First-principles data

SCAN+rVV10 run on Cs2CdGeS4 in I-4 finished: mean atomic volume = 30.0 Å³/atom
DFT-PBEsol run on Cd2Mg2S3Te in R3m finished: isotropic shear modulus μ (Hill approximation) = 16.29 GPa, E_VRH = 44.24 GPa, C11 = 79.53 GPa, C12 = 40.61 GPa, C13 = 35.40 GPa
DFT-PBEsol run on ordered Ba0.375Sr0.625Ge2 in Pm finished: CBM effective mass = 0.25 mₑ
rev-vdW-DF2+U run on Lu2WO6 in I-42m finished: CBM effective mass = 2.45 mₑ
DFT-PBEsol run on PtGe2 in Fm-3m finished: mean atomic volume = 18.0 Å³/atom; vs measured: PtGe2 (Pnnm): volume 17.39 Å³/atom (diffraction)
DFT (LDA) run on Ge5Si in I-4m2, ε_biax = +0.8% in the (001) plane finished: theoretical lowest direct band-gap energy E_dir = 0.219 eV
DFT-r2SCAN run on ScZrP in P4/nmm finished: product of resistivity and electron mean free path along the c direction = 27.16 10⁻¹⁶ Ω m²
PET-OMat-S (machine-learned potential) run on ordered Sn0.125Ge0.625Si0.25 in P3m1 (remark: metallic, and in good metals electrons carry most of the heat; the lattice part leaves out scattering by electrons, so may be too high) finished: average lattice thermal conductivity at 300 K = 19.18 W/(m K), κL perpendicular to c at 300 K = 22.95 W/(m K), κL,c(300 K) = 11.63 W/(m K), average κL at 300 K (isotopically pure) = 20.99 W/(m K)
DFT (LDA) run on Rb3SbSe4 in I-43m finished: mean atomic volume = 32.2 Å³/atom
DFT-r2SCAN run on Ba4MgS5 in R-3m (remark: without LO-TO splitting) finished: highest-frequency Γ mode without LO–TO splitting = 291 cm-1
r²SCAN50 run on hexagonal Be3N2 finished: theoretical energy band gap = 7.66 eV; vs measured: Be3N2 (Ia-3): band gap 3.8 eV (film, ellipsometry)
vdW-DF3-opt1 run on LiScIrAs in F-43m finished: mean atomic volume = 14.8 Å³/atom